Computed values

LDA gives a neutral Pb vacancy in rock-salt PbSe (Fm-3m) (32-atom cell, Se-rich) (remark: doubtful: it includes the strain energy of another functional's geometry) an E_f of 1.85 eV.

SevenNet-l3i5 (machine-learned potential) predicts that Ga5BiAl2O12 (R3, #146) has a bulk modulus of 167 GPa.

PBEsol gives the (010) surface of Ba2BiTaO6 (C2/m) (6.0 Å film) an electron affinity of 2.37 eV.

PBEsol gives the (010) surface of GeSi2N4 (P21/m, #11) (t_film = 5.9 Å) a theoretical smallest direct gap of 1.603 eV.

SevenNet-0 (machine-learned potential) gives the (001) surface of Ruddlesden-Popper barium orthoplumbate (t_film = 13.3 Å) a surface energy of 0.51 J/m².

r2SCAN gives the (100) surface of ReCoB (Pnma, #62) (t_film = 5.6 Å) (remark: doubtful: it includes the strain energy of another functional's geometry) a surface energy of 3.56 J/m².

PBE predicts that the (110) surface of 3C-carborundum (F-43m, #216) (H-passivated thin film, t = 10.8 Å) has an ionisation energy of 5.08 eV.

LDA gives Ge3Si2C (Imm2) a bulk modulus of 104 GPa.

MS2 predicts that the (010) surface of CsRbSiBrI5 (Imm2) (15.9 Å film) has an electron affinity of 5.06 eV.

PBEsol gives a neutral vacancy on the phosphorus sublattice (V_{P}) in Al3PAs2 (P3m1, #156) (24-atom supercell under +1.2% (0001) biaxial strain ({111} of the parent cubic lattice), pure-element chemical potentials) an E_f of 3.84 eV.

HSE03 gives a two-dimensional crystal of PbGeBr2I2 (P2/m, #10) (3-layer-thick film) a theoretical smallest direct gap of 2.615 eV.

vdW-DF predicts that a neutral titanium-on-tantalum antisite defect (Ti_{Ta}) in Ta2TiC3 (Immm, #71) (30-atom supercell) has a DOS within ~0.4 eV of EF of 0.308 states/eV per atom.

PBE gives mercury-site thallium (Tl_{Hg}) (4-fold site) in PbHg2Zn3Se6 (Cm, #8) (1 of 6 replaced) a theoretical largest energy gap near the Fermi level of 0.513 eV and a theoretical energy gap between occupied and unoccupied states of 0.000 eV.

PBE gives a (001) surface slab of niobium(IV) carbide (NbC) (approx. thickness 9 Å, In instead of the outermost Nb) a work function of 3.31 eV.

SevenNet-l3i5 (machine-learned potential) gives IrPtSi2 (P21/m) (remark: without LO-TO splitting) a highest-frequency Γ mode without LO–TO splitting of 399 cm⁻¹.

PBEsol gives the (10-10) surface of alpha-disodium disulfide (t_film = 4.4 Å) (remark: doubtful: it includes the strain energy of another functional's geometry) a surface energy of 0.40 J/m².

PBEsol predicts that the (100) surface of TaVN2 (Imm2, #44) (t_film = 4.3 Å) has a DOS within ~0.2 eV of EF of 1.004 states/eV per atom.

HSEsol gives a two-dimensional crystal of Mo3Te2Se4 a theoretical VBM–CBM gap of 1.92 eV.

HSE06 predicts that the (010) surface of Ge2SiC3 (Cm) (9.6 Å film) has a theoretical VBM–CBM gap of 0.49 eV.

PBE gives the (11-20) surface of A-type Y2O3 (P-3m1) (3.6 Å film) an electron affinity of 1.76 eV. When Y2O3 (Ia-3) is measured, the electron affinity is 1.84 eV.

PBE gives the (001) surface of FeSi-type manganese silicide (t_film = 6.8 Å) a surface energy of 2.05 J/m².

PBEsol+U predicts that the (010) surface of TiIrO4 (Cmmm, #65) (t_film = 12.9 Å) (remark: doubtful: it includes the strain energy of another functional's geometry) has a surface energy of 1.04 J/m².

HSE06@PBE predicts that K4HgPAs (Cm) has a theoretical VBM–CBM gap of 1.49 eV.

optB88-vdW gives ordered GeS0.5Se0.5 (Pmc21, #26) a volume of 24.0 Å³ per atom.

LDA gives ordered Ta0.5Nb0.5C (P-6m2, #187) a DOS within ~0.4 eV of EF of 0.419 states/eV per atom.

SevenNet-l3i5+D3(BJ) (machine-learned potential) gives Al2O3 (Pbcn) a formation energy from the elements of -3.02 eV/atom. Measurements on Al2O3 (R-3c) find a formation enthalpy of -1675 kJ/mol (298.15 K).

r2SCAN predicts that the (110) surface of indium(III) phosphide (InP) (t_film = 6.2 Å) has a theoretical smallest direct gap of 1.318 eV. When bulk InP (cubic (-43m), F-43m) is measured, the band gap is 1.35 eV.

r²SCAN+rVV10 gives a two-dimensional crystal of GeSb2SeTe3 (Cm, #8) (2-layer-thick film) (remark: doubtful) an electron affinity of 4.47 eV.

HSE06 predicts that a two-dimensional crystal of ordered W0.5Mo0.5Te2 (biaxial strain ε∥ = +0.8%) has a theoretical largest energy gap near the Fermi level of 1.489 eV and a theoretical energy gap between occupied and unoccupied states of 1.489 eV.

PBE+D3(BJ) gives BiSb3Se2Te4 (Cm, #8) an a of 19.72 Å, a b-axis length of 4.207 Å, a lattice constant c of 7.297 Å, a mass density of 6.869 g/cm3, an average nearest-neighbor distance of 2.983 Å and a β angle of the conventional unit cell of 97.03 deg.

LDA predicts that the (010) surface of TiNbO4 (Cmmm) (10.0 Å film) has a work function of 4.43 eV.

PBEsol0 gives HfZrSiN4 (I212121, #24) a theoretical VBM–CBM gap of 3.18 eV.